Computed values

WMo₂N₃ [P3̄m1, No. 164] by MACE-MPA-0 (machine-learned potential) (remark: without LO-TO splitting) -> highest zone-center phonon 643 cm⁻¹
In2GaAlS6 [R3] by DFT (PBE) (remark: without LO-TO splitting) -> highest zone-center phonon 347 cm⁻¹
NaCO2 [P21/c] by DFT (PBEsol) (remark: without LO-TO splitting) -> highest zone-center phonon 1642 cm⁻¹; vs measured: highest zone-centre phonon 1643 cm⁻¹ (Raman microprobe)
LiIn₃ [Pm3̄m, No. 221] by PET-OMat-S (machine-learned potential) (remark: without LO-TO splitting) -> highest zone-center phonon 197 cm⁻¹
ScAlN₂ [R3̄m, No. 166], +2% biaxial strain in (112̄0), no Poisson relaxation by DFT (PBE) (remark: without LO-TO splitting) -> highest zone-center phonon 636 cm⁻¹
Ru₂GaP [P2₁, No. 4] by MACE-MPA-0 (machine-learned potential) (remark: without LO-TO splitting) -> highest zone-center phonon 373 cm⁻¹
TaTi₃S₈ [P3̄m1, No. 164] by GFN1-xTB (tight binding) (remark: doubtful: it relaxed to a cell whose proportions differ from the given one's by over 8%; without LO-TO splitting) -> highest zone-center phonon 341 cm⁻¹
CuAl₃ [P4/mmm, No. 123] by DFT (PBEsol) (remark: without LO-TO splitting) -> highest zone-center phonon 292 cm⁻¹
Zn₄SSeTe₂ [P2/m, No. 10] by MACE-MPA-0 (machine-learned potential) (remark: without LO-TO splitting) -> highest zone-center phonon 184 cm⁻¹
SrPbRu2O6 [Amm2] by MACE-MPA-0 (machine-learned potential) (remark: without LO-TO splitting) -> highest zone-center phonon 511 cm⁻¹
KCd4La [F-43m] by PET-MAD-S 1.6 (machine-learned potential) (remark: without LO-TO splitting) -> highest zone-center phonon 149 cm⁻¹
lithium aluminum disulfide [P3m1, No. 156], under biaxial strain of -1.5% in the (0001) plane by WC (remark: without LO-TO splitting) -> highest zone-center phonon 573 cm⁻¹
ZrNbC₂ [R3̄m, No. 166] by DFT (PBEsol) (remark: without LO-TO splitting) -> highest zone-center phonon 681 cm⁻¹
NaBeSb [P6₃/mmc, No. 194], under biaxial strain of -0.8% in the (0001) plane by SevenNet-0+D3(BJ) (machine-learned potential) (remark: without LO-TO splitting) -> highest zone-center phonon 404 cm⁻¹
Ni₂GeTi [Pmmn, No. 59] by MACE-MPA-0 (machine-learned potential) (remark: without LO-TO splitting) -> highest zone-center phonon 272 cm⁻¹
CdZn3S3Se [Pm], +1% biaxial strain in the (001) plane by DFT (PBEsol) (remark: without LO-TO splitting) -> highest zone-center phonon 325 cm⁻¹
Zn3In2S6 [P3m1], +3.6% biaxial strain in the (0001) plane, other dimensions held by PBE+D3(BJ) (remark: without LO-TO splitting) -> highest zone-center phonon 361 cm⁻¹
InCu₃O₂ [Cmce, No. 64] by DFT (PBEsol) (remark: without LO-TO splitting) -> highest zone-center phonon 631 cm⁻¹
TiZr2NbSi8 [Pmm2] by MACE-MPA-0 (machine-learned potential) (remark: without LO-TO splitting) -> highest zone-center phonon 449 cm⁻¹
NbCrPb [P6̄2m, No. 189] by MACE-MPA-0 (machine-learned potential) (remark: doubtful: it relaxed to a cell whose proportions differ from the given one's by over 8%; without LO-TO splitting) -> highest zone-center phonon 184 cm⁻¹
In₂PSb [P4̄m2, No. 115] by PET-OMAD-S (machine-learned potential) (remark: without LO-TO splitting) -> highest zone-center phonon 208 cm⁻¹
CsTlCl2 [P-3m1] by PET-MAD-S 1.6 (machine-learned potential) (remark: without LO-TO splitting) -> highest zone-center phonon 148 cm⁻¹
KLiTa₂O₆ [Pmm2, No. 25] by MACE-MPA-0 (machine-learned potential) (remark: without LO-TO splitting) -> highest zone-center phonon 836 cm⁻¹
CaPbSn2O6 [P4/mmm] by MACE-MPA-0 (machine-learned potential) (remark: without LO-TO splitting) -> highest zone-center phonon 752 cm⁻¹